Formula, Space group, Functional, Remark, Result, measured
cadmium telluromolybdate (CdMoTeO6), P-421m, r2SCAN+rVV10, -, volume 13.8 Å³/atom, volume = 14.05 Å³/atom (diffraction)
LiBaSi2BO7, C2, DFT (r2SCAN), -, net moment 0.00 μB/atom, -
KFeAuAs2, I-4m2, DFT-PBE, -, volume 23.2 Å³/atom, -
IrP3H6, R32, DFT (r2SCAN), -, calculated band gap 2.74 eV, -
AgSbP2S6, P-31c, hybrid DFT (HSE06), -, calculated least direct gap 2.42 eV, -
LaCo2Pt3, P6/mmm, DFT-PBE, -, net moment 0.00 μB/atom, -
CaAu2ThO4, C2/m, hybrid DFT (HSE06), -, net moment 0.00 μB/atom, -
HfONH, Pnma, DFT (r2SCAN), -, volume 9.4 Å³/atom, -
RbErO2, R-3m, hybrid DFT (HSE06), 4f levels left out, calculated band gap 5.14 eV, -
Ti3As, Pm-3n, DFT-PBE, -, density 5.73 g/cm³; energy above competing phases 173 meV/atom; cohesive energy 5.20 eV/atom; states at Fermi level 1.61 per eV per atom, -
CaAg2MnCl6, P21/m, r2SCAN+U, -, calculated least direct gap 3.04 eV, -
manganese orthosilicate (Mn2SiO4), I-4, DFT (r2SCAN), -, largest atomic moment 3.97 μB; magnetisation 0.00 T; lead of parallel spins over the best other order -144.6 meV per magnetic atom, "Mn2SiO4 (tephroite, Pnma): ordered moment = 4.33 μB (single crystal, for Mn, 20 K, M2 site, antiferromagnetic component, in applied magnetic field, polarized neutron diffraction)"